PBE+D3(BJ) run on Ca2ZnAs2 (I4/mmm) finished: lowest zone-center optical phonon frequency (negative if imaginary) = 34.56 cm⁻¹
PBE run on CrAu4Ag (Cmc21, No. 36) finished: mean atomic volume = 17.9 Å³/atom
PET-OMat-S (machine-learned potential) run on rutile VO2 (P42/mnm) (remark: doubtful: it relaxed to a cell whose proportions differ from the given one's by over 8%) finished: isotropic shear modulus μ (Hill approximation) = 111.7 GPa, polycrystalline Young's modulus (Hill) = 287.4 GPa, elastic tensor component C11 = 313.3 GPa, elastic tensor component C12 = 193.5 GPa, elastic tensor component C13 = 162.0 GPa, elastic tensor component C33 = 355.4 GPa
SevenNet-0 (machine-learned potential) run on In6P5As (P-4m2, No. 115) finished: elastic tensor component C44 = 29.45 GPa
HSEsol run on Ti3SiO8 (C2/m), +1% biaxial strain in the (001) plane finished: computed electronic band gap = 2.86 eV
SevenNet-l3i5 (machine-learned potential) run on Zn3Sb2 (Pn-3m, No. 224) finished: mean atomic volume = 25.5 Å³/atom
MS2 run on Ga6N5P (Cm, No. 8) (remark: doubtful: it includes the strain energy of another functional's geometry) finished: heat of formation = -0.28 eV/atom
r²SCAN run on LuFe2 (Fd-3m, No. 227) finished: DOS within ~0.2 eV of EF = 0.812 states/eV per atom, spin polarization P close to the Fermi level = -44.58 %, highest spin magnetic moment among all atomic sites = 2.264 Bohr magnetons; vs experimental value: ordered moment 1.69 μB (polycrystal, for Fe, 4.2 K, 57Fe spin-echo NMR)
PBEsol run on SnCdSeTe (Cm, No. 8), constrained to the SnGeSeTe lattice finished: DOS within ~0.2 eV of EF = 0.158 states/eV per atom
PBE run on EuNi2As2 (I4/mmm, No. 139), biaxially strained by +0.8% in the (001) plane (remark: doubtful) finished: DOS within ~0.2 eV of EF = 0.958 states/eV per atom, spin polarization P close to the Fermi level = 49.38 %
PBE run on ErNiP (P63/mmc, No. 194) finished: mean atomic volume = 16.5 Å³/atom
PBE+D3(BJ) run on AlB3N4 (Imm2, No. 44) finished: mean atomic volume = 10.3 Å³/atom
PBE run on WVO4 (Cmmm, No. 65), biaxially strained by +2% in the (001) plane finished: mean atomic volume = 10.8 Å³/atom
r²SCAN run on Au3PTe4 (I-42m) finished: mean atomic volume = 29.6 Å³/atom
Stillinger-Weber (force field) run on CdZn2Se3 (P3m1, No. 156), +0.5% [11-20] uniaxial strain finished: total energy per atom referenced to zero strain = 0.171 meV per atom, longitudinal stress in uniaxial tension (+) or compression (−) = 0.448 GPa
PET-OMat-S (machine-learned potential) run on Hg2STe (R3m, No. 160) finished: mean atomic volume = 31.9 Å³/atom
CHGNet 0.3.0 (machine-learned potential) run on GeSSe, sheet finished: average in-plane Young's modulus of the sheet = 53.13 N/m
MACE-MPA-0 (machine-learned potential) run on CoPtCu2 (Pmmm, No. 47) finished: mean atomic volume = 12.8 Å³/atom
PBE run on CsAgO (I4/mmm, No. 139) finished: electron effective mass = 0.48 m0
PBE run on NiAs-type CrSe, [1-100], [0001] shear strain component = +3.6% (remark: not the ground state) finished: DOS within ~0.2 eV of EF = 0.584 states/eV per atom, spin polarization P close to the Fermi level = 37.15 %, highest spin magnetic moment among all atomic sites = 3.558 Bohr magnetons, total energy per atom referenced to zero strain = 2.503 meV per atom, τ = 1.138 GPa; vs experimental value: unstrained CrSe (P63/mmc): ordered moment 2.9 μB (powder, for Cr, in the basal plane, neutron diffraction)
PET-MAD-S 1.6+D3(BJ) (machine-learned potential) run on In3GaN4 (Pm, No. 6), biaxially strained by +2% in the (010) plane finished: total energy per atom referenced to zero strain = 9.441 meV per atom, mean in-plane stress (negative in compression) = 5.313 GPa
PBE run on HfZrO4 (Cmmm, No. 65) finished: total-energy difference E − E_Pc = 36.17 meV per atom
PBEsol run on Hf2NbVO8 (Cmm2), -2% uniaxial strain along [100] finished: a-axis length = 6.543 Å, b-axis length = 6.709 Å, c = 6.259 Å, ρ = 7.601 g/cm³, mean nearest-neighbour distance = 1.987 Å, shortest O–X distance (X in the first shell) = 1.937 Å
r²SCAN run on Co4InTl (P-6m2, No. 187), under 4 GPa pressure finished: net spin moment = 1.02 Bohr magnetons per atom